- C14H16N2O6 (space group P-1): PET-MAD-S 1.6+D3(BJ) (machine-learned potential) V/N 8.5 Å³ per atom; vs measured: volume = 9.51 Å³/atom (298 K, diffraction)
- Pd5AuIn4 (space group P4/mmm), +3% biaxial strain in the (100) plane: MACE-MPA-0 (machine-learned potential) V/N 17.7 Å³ per atom
- PdRh3Ni4As2P2 (space group Fmm2): r2SCAN V/N 12.7 Å³ per atom
- ordered LaGe0.25Si0.75 (space group Pmm2): r2SCAN V/N 26.2 Å³ per atom